First-principles data

Crystal & Symmetry & Case & Method & Computed band gap [eV] & lab value \\
\hline
Sc₂GaAlN₄(010) slab & C2/m, #12 & 6.1 Å thick film & PBEsol & 1.38 & - \\
Al₃BN₂P₂(11-20) slab & P3m1, #156 & 6.6 Å thick film & r2SCAN & 2.03 & - \\
orthorhombic WP(110) slab & - & 8.4 Å thick film & HSE06 & 0.00 & bulk WP (Pnma): band gap 0 eV (a metal, no gap) \\
Ta3W2Mo & P2/m & (100) surface, 11.2 Å film & HSE06 & 0.00 & - \\